Computed values

formula & space group & system & theory & remark & result & observed \\
\hline
HgSi$_{2}$O$_{4}$Cl$_{2}$ & R$\bar{3}$m & - & r2SCAN+rVV10 & - & ΔE$_{f}$ -2.2 eV atom⁻¹ & - \\
Y$_{2}$ScIr & P2$_{1}$/c & - & DFT (PBE) & - & atomic volume 25 A^3/atom & - \\
K$_{3}$LaSb$_{2}$ & P2$_{1}$/m & - & DFT (r2SCAN) & - & calculated energy gap 1.2 eV & - \\
KYMn$_{2}$O$_{6}$ & Cmmm & - & DFT (r2SCAN) & - & calculated E$_{g}$^dir 0.87 eV & - \\
Mg4Ni3O8 & I4/mmm & - & r2SCAN+U+rVV10 & - & D$_{calc}$ 4.68 g/cm3; E$_{compound}$ − E$_{competing}$ phases -10 meV atom⁻¹ & - \\
Sm4ThCo2B6 & R-3m & - & DFT (r2SCAN) & 4f moments left out & magnetic moment 0.0 Bohr magnetons per atom & - \\
NaSnP & P6$_{3}$mc & - & rev-vdW-DF2 & - & D$_{calc}$ 3.74 g/cm3 & - \\
KZn2As2 & No. 164 & - & DFT (r2SCAN) & - & atomic volume 23 A^3/atom & - \\
YMn2Co3 & No. 191 & transition: Curie & PBE force theorem, mean field & - & Curie point from molecular-field theory with force-theorem exchange constants 835 K & - \\
CeMoC2 & Pnma & - & DFT (r2SCAN) & - & D$_{calc}$ 7.99 g/cm3; E$_{compound}$ − E$_{competing}$ phases -6 meV atom⁻¹; atomization energy per atom 6.54 eV atom⁻¹; DOS at the Fermi level 0.40 per eV per atom & - \\
Zr$_{3}$ON$_{2}$S$_{2}$ & R$\bar{3}$m & - & hybrid DFT (HSE06) & - & calculated energy gap 1.5 eV & - \\
Ag$_{2}$BaSiTe$_{4}$ & I$\bar{4}$2m & - & DFT (PBE) & - & calculated E$_{g}$^dir 0.17 eV & - \\
NiAs$_{2}$O$_{6}$ & P$\bar{3}$1m & - & DFT (r2SCAN) & - & conduction-band-edge exchange splitting ΔE$_{ex}$ 0.00 eV & - \\
RbHgF$_{3}$ & P6$_{3}$/mmc & - & r2SCAN+rVV10 & - & D$_{calc}$ 6.03 g/cm3; E$_{compound}$ − E$_{competing}$ phases 117 meV atom⁻¹; atomization energy per atom 2.94 eV atom⁻¹ & - \\
sodium hexafluoroniobate (NaNbF$_{6}$) & C2/m & - & r2SCAN+U & - & atomic volume 18 A^3/atom & - \\
EuBe2(BO3)2 & P-1 & - & DFT (r2SCAN) & the magnetic order is undecided & magnetic moment 0.6 Bohr magnetons per atom & - \\
orthorhombic perovskite CaCrO$_{3}$ & - & - & hybrid DFT (HSE06) & - & maximum local magnetic moment 1.63 μ_B; μ_0M_s 0.00 T & ordered moment 1.2 μB (perovskite, for Cr, quoted experimental value) \\
BeB7 & Ima2 & - & diffusion Monte Carlo on cohesion (with LDA's fixed nodes, against r2SCAN+rVV10) & - & ΔE$_{coh}$ (DMC − DFT) -0.34 eV atom⁻¹ & - \\
S$_{2}$O$_{2}$Cl$_{5}$ & R3 & - & r2SCAN+rVV10 & - & D$_{calc}$ 2.10 g/cm3; E$_{compound}$ − E$_{competing}$ phases 104 meV atom⁻¹; atomization energy per atom 2.59 eV atom⁻¹ & - \\
Ba$_{2}$La$_{2}$Co$_{4}$O$_{11}$ & Pmmm & - & DFT (r2SCAN) & - & magnetic moment 0.0 Bohr magnetons per atom & - \\
HfB12 & Fm-3m & - & DFT (PBE) & - & D$_{calc}$ 5.08 g/cm3; E$_{compound}$ − E$_{competing}$ phases 43 meV atom⁻¹; atomization energy per atom 6.45 eV atom⁻¹; DOS at the Fermi level 0.10 per eV per atom & - \\
RbKP$_{2}$O$_{6}$ & C2 & - & mBJ & - & calculated TB-mBJ direct–fundamental bandgap difference ΔE$_{g}$ 0.08 eV & - \\
Ni$_{9}$Sn & Cmmm & - & DFT (r2SCAN) & the magnetic order is undecided & maximum local magnetic moment 0.86 μ_B; μ_0M_s 0.53 T; absolute DOS spin polarization at E$_{F}$ 69 %; energy advantage of parallel spin alignment over the best alternative arrangement 0.0 meV per magnetic atom & - \\
PdSeCl & P$\bar{1}$ & - & r2SCAN+rVV10 & - & magnetic moment 0.0 Bohr magnetons per atom & - \\